Crystal & Space group & Case & lab value & Theory & Remark & Electron-phonon coupling constant λ & Mean free path of electrons at 300 K [nm] \\
\hline
W2TaZrSi2 & Fmm2, #42 & - & - & r2SCAN & - & 0.794 & 2.450 \\
La4CSeS2 & P2/m & on the lattice of Y4CSeS2 & - & r2SCAN & - & 0.391 & 7.263 \\
Al4Cu2NiRu & Pmmm, #47 & - & - & r2SCAN & - & 0.336 & 14.18 \\
Al2RhRu & Fm-3m, #225 & - & - & r2SCAN & - & 0.114 & 41.98 \\
LuSi (lutetium monosilicide) & Cmcm, #63 & with the lattice vectors of ScSi & - & r2SCAN & - & 0.244 & 10.87 \\
ZrHfN & Pmn2_1, #31 & - & - & r2SCAN & - & 0.488 & 4.994 \\
Al5Rh2Ru3 & P2/m, #10 & - & - & r2SCAN & - & 0.276 & 14.61 \\
CdIr7 & Fm-3m, #225 & - & - & r2SCAN & - & 0.502 & 6.082 \\
Mo3V2Zr & Cmmm, #65 & with the lattice vectors of TiV2Mo3 & - & PBEsol & - & 0.505 & 6.393 \\
Cu (copper) & - & - & electron–phonon coupling constant = 0.13 (average over Fermi surface) & PBEsol & - & 0.120 & 40.95 \\
Rh3Pt & Cmmm, #65 & - & - & PBEsol & - & 0.396 & 6.502 \\
ZnBa & Pm-3m, #221 & - & - & r2SCAN & - & 0.564 & 5.315 \\
InCuAg2 & Imm2, #44 & - & - & r2SCAN & - & 0.393 & 15.09 \\
WV & Pm-3m, #221 & - & - & PBEsol & - & 0.417 & 10.66 \\
TiY3O & Pm-3m, #221 & with the lattice vectors of Y3ZrO & - & PBEsol & - & 0.467 & 2.504 \\
ZnTi3 & Pm-3n, #223 & - & - & r2SCAN & - & 0.558 & 3.067 \\
Zr2O & Pnnm, #58 & - & - & r2SCAN & - & 0.318 & 6.615 \\
ordered W0.5Mo0.5Ge2 & Cmmm, #65 & - & - & PBEsol & - & 0.312 & 9.567 \\
infinite-layer CuCaO2 & - & ε_biax = -0.8% in the (110) plane & - & r2SCAN & - & 0.114 & 32.86 \\
CuAgO2 & Pmmm, #47 & - & - & PBEsol & - & 0.655 & 3.426 \\
Ga2NP & P3m1, #156 & +2.4% (10-10) biaxial strain, out-of-plane dimension fixed & - & PBEsol & doubtful & 0.178 & 23.05 \\
rock-salt zirconium mononitride & Fm-3m, #225 & - & electron–phonon coupling constant = 0.627 (by McMillan's formula from the critical temperature) & r2SCAN & - & 0.839 & 4.783 \\
SnAuMg & F-43m, #216 & with the lattice vectors of MgCuSn & - & PBEsol & - & 0.248 & 22.66 \\
AlZr3 & Pmmn, #59 & - & - & r2SCAN & - & 0.627 & 2.274 \\